DFT results

| Crystal | Symmetry | System | observed | Theory | Remark | Result |
|---|---|---|---|---|---|---|
| Cr1 Lu1 Rh6 | P4/mmm, No. 123 | - | - | HSE06 hybrid DFT | - | calculated band gap 0.00 eV |
| Fe2 La2 O3 S2 | I4/mmm, No. 139 | under uniaxial strain of -2.4% in the [110] direction | - | r2SCAN meta-GGA | - | mean transverse strain ε_trans 0.840 % |
| Ba2 Sn1 Te3 | C2/c, No. 15 | - | - | DFT (PBEsol) | - | formation energy from the elements -1.22 eV/atom |
| As4 O7 S1 | P1̄, No. 2 | - | - | r2SCAN+D3(BJ) | - | calculated band gap 3.31 eV |
| NpSn3 | P4/mmm | +1% biaxial strain in the (100) plane | unstrained NpSn3 (Pm-3m): ordered moment 0.28 μB (for Np) | HISS | - | mean density of states in a window of roughly ±0.4 eV centred on EF 0.392 states/eV per atom; largest local magnetic moment (spin contribution) 3.873 μ_B |
| Fe5 Sc4 Zr1 | P4/mmm, No. 123 | - | - | r2SCAN meta-GGA | - | mean density of states in a window of roughly ±0.2 eV centred on EF 1.251 states/eV per atom; near-EF spin polarization -64.42 %; largest local magnetic moment (spin contribution) 2.533 μ_B |
| C₁₀H₆Cl₂N₂S₂ | P1̄, No. 2 | 1 GPa | - | r2SCAN meta-GGA | doubtful | orientationally averaged effective hole mass (harmonic average) 5.657 m0 |
| baddeleyite-type TiO2 | P21/c | +3% uniaxial strain along [010], other dimensions held | unstrained TiO2 (anatase, I41/amd): electron mass 1 m_e (smallest effective mass, slightly oxygen-deficient) | mBEEF | doubtful | conduction-band effective mass 1.86 m0 |
| K2TlPO4 | Imm2 | +1.5% biaxial strain in the (001) plane, other dimensions held | - | r2SCAN meta-GGA | - | calculated smallest valence-to-conduction band gap at the same k-point 4.222 eV |
| K2NiF4-type Sr₂TiO₄ | - | +1.5% isotropic strain within the (001) plane | - | r2SCANh | - | calculated smallest valence-to-conduction band gap at the same k-point 3.344 eV |
| ordered TiIn₀.₈Ga₀.₂ | P4/mmm, No. 123 | under uniaxial strain of +3% in the [110] direction | - | r2SCAN meta-GGA | - | mean transverse strain ε_trans -0.892 % |
| As1 P3 | R3m, No. 160 | -2.25% isotropic strain within the (0001) plane | - | rev-vdW-DF2 | doubtful: it relaxed to a cell whose proportions differ from the given one's by over 8% | mean density of states in a window of roughly ±0.2 eV centred on EF 0.208 states/eV per atom; ⟨vF⟩ 5.565 10⁵ m/s; total energy per atom referenced to zero strain 5.557 meV atom⁻¹; average in-plane stress (tensile positive) -1.292 GPa |
| Co1 Cu1 Ni1 | P3m1, No. 156 | 12 GPa | - | rMS-RPBEl | - | mean density of states in a window of roughly ±0.2 eV centred on EF 0.914 states/eV per atom; ⟨vF⟩ 3.446 10⁵ m/s; near-EF spin polarization -66.02 %; largest local magnetic moment (spin contribution) 1.788 μ_B |
| Y2 Zn17 | R3̄m, No. 166 | +1.2% isotropic strain within the (0001) plane | unstrained Y2 Zn17 (R-3m): a = 8.971, c = 13.139 Å (single crystal, single-crystal diffraction) | r2SCAN meta-GGA | - | cell length a 8.973 Å; cell parameter along the c axis 12.88 Å; mass per unit volume 7.149 g/cc; average distance from each atom to its closest neighbor 2.600 Å; smallest first-neighbour distance of zinc 2.539 Å; longest center-to-vertex distance in the Zn coordination polyhedron 3.182 Å |
| Cd1 Se2 Sn4 Te3 | R3m, No. 160 | - | - | GAM | doubtful: it relaxed to a cell whose proportions differ from the given one's by over 8% | formation energy from the elements -0.27 eV/atom |
| Co2 Fe1 Ru5 | Cmmm, No. 65 | - | - | SevenNet-0 (machine-learned potential) | not the ground state; doubtful: it relaxed to a cell whose proportions differ from the given one's by over 8% | shear modulus (VRH average) 38.99 GPa; Hill Young's modulus EH 111.5 GPa; ν (Hill average) 0.430; polycrystalline longitudinal sound velocity 5.344 km/s; S-wave velocity of the polycrystalline material 1.878 km/s; Debye temperature (elastic) 272.0 K |
| H2TeNF5 | P21 | at 1.5 GPa | - | DD-r2SCANH | - | calculated smallest valence-to-conduction band gap at the same k-point 6.855 eV |
| Li5RhO4 | C2/m | - | - | DFT (PBEsol) | - | magnetic moment per atom 0.20 μB/atom |
| Ti6MoCu | Pmmm | - | - | HSE06 hybrid DFT | - | mean density of states in a window of roughly ±0.4 eV centred on EF 0.980 states/eV per atom |
| Ba3 Bi2 Li2 Na1 Sb1 | Amm2, No. 38 | - | - | DFT (PBEsol) | - | volume per atom 33.0 Å³/atom |
| C₈H₈Br₄ | P2₁/c, No. 14 | 2 GPa | - | HSE06+D3(BJ) | - | lowest q = 0 optical phonon frequency ν_opt (minus sign if imaginary) 36.57 1/cm |
| Bi3 Ca7 O2 | I4/mmm, No. 139 | biaxially strained by +2.4% in the (001) plane, cell otherwise fixed | - | r2SCAN meta-GGA | - | mean density of states in a window of roughly ±0.4 eV centred on EF 0.421 states/eV per atom; total energy per atom referenced to zero strain 10.47 meV atom⁻¹; average in-plane stress (tensile positive) 2.580 GPa |
| O2 Sr1 Zn1 | R3̄m, No. 166 | +1% isotropic strain within the (101̄0) plane | O2 Sr1 Zn1 (Pnma): band gap 3.95 eV (nanostructure, optical absorption edge) | DFT (PBEsol) | - | calculated smallest valence-to-conduction band gap at the same k-point 2.887 eV |
| As1 B1 Ga1 P1 | R3m, No. 160 | biaxially strained by +2.4% in the (0001) plane, cell otherwise fixed | - | DFT (PBEsol) | without LO-TO splitting | highest Γ-point phonon frequency 699 1/cm |